We ran vdW-DF2 on ZnAgCuGeS4 (I-4, #82) (applied [110]–[001] shear of +3.38%) and found that its computed VBM–CBM gap is 0.00 eV.
We ran PBEsol+SOC on Zn5Hf (Cmmm, #65) and found that its computed VBM–CBM gap is 0.00 eV.
We ran rSCAN on Al4P2AsSb (Amm2) (+1.5% biaxial strain in the (001) plane) and found that its computed VBM–CBM gap is 0.93 eV.
We ran DFT-PBEsol on Al6WTaTi4 (C2/m, #12) and found that its computed VBM–CBM gap is 0.00 eV.
We ran hybrid DFT (HSE06) on MoYLa2O6 (P1, #1) (remark: not the ground state) and found that its computed VBM–CBM gap is 2.65 eV.
We ran hybrid DFT (HSE06) on Rh2CdMgGe (Cm, #8) and found that its computed VBM–CBM gap is 0.00 eV.
We ran r²SCAN+SOC on A15 Nb3Ge (Pm-3n, #223) (uniaxial strain ε = -1.5% along [110]) and found that its computed VBM–CBM gap is 0.00 eV. Experiment gives unstrained Nb3Ge (Pm-3n) a band gap of 0 eV (a metal, no gap).
When ordered Hf0.5Ti0.5MoN (Pm, #6) (in the unit cell of HfZr2TiN2) is calculated with hybrid DFT (HSE06), the computed VBM–CBM gap is 0.00 eV.
We ran DSH+SOC on CuC2NH2Br (P-1) (+2.4% biaxial strain in the (010) plane) and found that its computed VBM–CBM gap is 3.60 eV.
We ran HSEsol+SOC on Ag2HgSiSeTe3 (Cm) and found that its computed VBM–CBM gap is 0.60 eV.
When ordered In0.5Ga0.5S0.5Te0.25Se0.25 (Pm, #6) is calculated with DFT-PBEsol, the computed VBM–CBM gap is 0.98 eV.
When ordered Mg0.5Hg0.5C2N2S2 (I-4, #82) is calculated with hybrid DFT (HSE06), the computed VBM–CBM gap is 3.61 eV.
When SnZnAu2Te4 (I-42m, #121) (in the unit cell of Ag2ZnSnTe4) is calculated with hybrid DFT (HSE06), the computed VBM–CBM gap is 0.00 eV.
We ran DFT (r2SCAN) on Ta4W (R-3m) and found that its computed VBM–CBM gap is 0.00 eV.
When HfS2 (Fd-3m) is calculated with TASK, the computed VBM–CBM gap is 1.52 eV. Measurements on HfS2 (P-3m1) find a band gap of 1.9 eV.
When SbAsN6 (R3) (+1% uniaxial strain along [11-20]) is calculated with hybrid DFT (HSE06), the computed VBM–CBM gap is 1.64 eV.
We ran DFT-PBEsol on ScIn2AlN4 (R-3m) (+1.2% biaxial strain in the (0001) plane) and found that its computed VBM–CBM gap is 1.73 eV.
We ran DFT (LDA) on Al2CuLiSeTe3 (P1, #1) and found that its computed VBM–CBM gap is 1.41 eV.
When Ge2SSeTe2 (P3m1) (on the lattice of Hf2SSeTe2) is calculated with HSEsol, the computed VBM–CBM gap is 0.00 eV.
We ran LAK on La2CaSiO6 (R-3, #148) and found that its computed VBM–CBM gap is 4.86 eV.
When AlGa2P3 (Cmc21, #36) is calculated with hybrid DFT (HSE06), the computed VBM–CBM gap is 2.31 eV.
When CdRh2Pt (Cmmm, #65) is calculated with HSE03, the computed VBM–CBM gap is 0.00 eV.
We ran HSE06+D3(BJ) on PtTiTe4 (P-3m1, #164) and found that its computed VBM–CBM gap is 0.00 eV.
When ordered Cs1.5Li1.5P (R-3m, #166) is calculated with DD-r²SCANH, the computed VBM–CBM gap is 2.62 eV.